Simulation summary

Nb2Ni3RhAl6 [I4mm], at 10 GPa by SG4 => density of states within about 0.4 eV of the Fermi level 0.455 states/eV per atom
FeLiF₄ [Cmmm], uniaxially strained by +0.8% along [100] by GGA-PBEsol => volume 11 Å³/atom
SiGeN₂O [P1], biaxial ε_∥ = +1.5%, (001) plane by r2SCAN meta-GGA => energy relative to the unstrained cell 4.266 meV/atom, mean in-plane stress, positive in tension 3.777 GPa
NiPtGe₂Si₂ [R3̄m], uniaxially strained by +1.2% along [0001] by r2SCAN meta-GGA => volume 16 Å³/atom
Al₂InAs₂Sb [Pm] by HSE06 hybrid DFT => computed smallest direct gap 0.867 eV
Ga₄N₂PSb [Cm] by r2SCAN+SOC (remark: doubtful: it includes the strain energy of another functional's geometry) => formation energy -0.1 eV/atom
Ga₃InAg₄Sb₄ [Pm] by HSE06 hybrid DFT => computed band gap 0.0 eV
Zn₂HgSeTe₂ [Imm2] by PBEsol+D3(BJ) => electron effective mass 0.03 m_e
VSe₂ (vanadium diselenide) [R3̄m] by rVV10 => volume 21 Å³/atom
Ga₂InAlS₄Se₂ [P1], uniaxially strained by +1.6% along [010] by MACE-MPA-0 (machine-learned potential) => energy relative to the unstrained cell 0.783 meV/atom, uniaxial stress, positive in tension 0.626 GPa
Ga₂In₃As₅ [R3m] by MACE-MPA-0 (machine-learned potential) (remark: without LO-TO splitting) => highest zone-center phonon 242 cm-1 [lab value: In0.6Ga0.4As (alloy, F-43m): highest zone-centre phonon 255 cm⁻¹ (far-infrared reflectivity)]
SrAg5 [F-43m], at 2 GPa by HISS => computed band gap 0.0 eV
CsSiO₆I [P312] by GGA-PBEsol => elastic constant C33 71.87 GPa, elastic constant C44 13.67 GPa, Poisson's ratio (Hill average) 0.290, longitudinal speed of sound in a polycrystal 4.881 km/s, transverse speed of sound in a polycrystal 2.655 km/s, elastic Debye temperature 351.1 K
InTlSr₂BrCl₅ [P1] by GGA-PBEsol => bulk modulus 20 GPa
BiAgMgSr [F4̄3m] by vdW-DF3-opt1 => formation energy -0.4 eV/atom
CuBaAs [P6̄m2] by GGA-PBEsol => lowest optical phonon at the zone centre (negative if imaginary) 99.06 cm⁻¹
InCuTi [P6₃mc], cell parameters taken from HfCuIn by r2SCAN meta-GGA => density of states within about 0.2 eV of the Fermi level 0.394 states/eV per atom
YMnIr2Al [I-4m2] by r2SCAN+rVV10 (remark: not the ground state) => magnetic moment 0.8 μB/atom
Pd₄Nb [I4/m] by GGA-PBEsol => volume 15 Å³/atom
GeSi3C4 [P-4m2], -3% uniaxial strain along [001] by GFN1-xTB (tight binding) => energy relative to the unstrained cell 7.564 meV/atom, uniaxial stress, positive in tension -6.875 GPa
Cs₄SeS₅ [Cm] by r2SCAN meta-GGA => volume 36 Å³/atom
Zr₃S₃Se₂Te [P3m1], biaxial ε_∥ = -2.4%, (0001) plane by rVV10 => lowest optical phonon at the zone centre (negative if imaginary) 22.11 cm⁻¹
WC-type ZrSe [P6̄m2] by r2SCAN+rVV10 => volume 20 Å³/atom
Mg₃V₂O₈ (magnesium orthovanadate) [Cmce], biaxial ε_∥ = +1%, (001) plane by DD-RSH-CAM => computed band gap 6.9 eV [lab value: unstrained Mg3V2O8 (Cmce): optical gap 3.85 eV (fundamental absorption boundary, optical absorption)]
SrO₂ (strontium peroxide) [Cmcm], uniaxially strained by -3% along [100] by GGA-PBEsol => volume 17 Å³/atom [lab value: unstrained SrO2 (I4/mmm): volume 13.76 Å³/atom (diffraction)]
MoTa₂ [P4/nmm] by GAM => lowest optical phonon at the zone centre (negative if imaginary) 88.17 cm⁻¹
KTaO₃ (KTO) [Pm3̄m] by BLYP => volume 13 Å³/atom [lab value: volume 12.69 Å³/atom (298 K, diffraction)]
In2SnSTe2 [P3m1] by GGA-PBEsol => formation energy -0.3 eV/atom
TiC [I4/mmm] by MACE-MPA-0 (machine-learned potential) => volume 10 Å³/atom [lab value: TiC (Fm-3m): volume 10.13 Å³/atom (diffraction)]
Cu₃MgB [Pm3̄m] by MACE-MPA-0 (machine-learned potential) => bulk modulus 99 GPa
AlGa₃SbAs₃ [Pm] by r2SCAN meta-GGA (remark: without LO-TO splitting) => highest zone-center phonon 339 cm-1
TiGe₃C₄ [P3m1] by r2SCAN meta-GGA => electron effective mass 0.64 m_e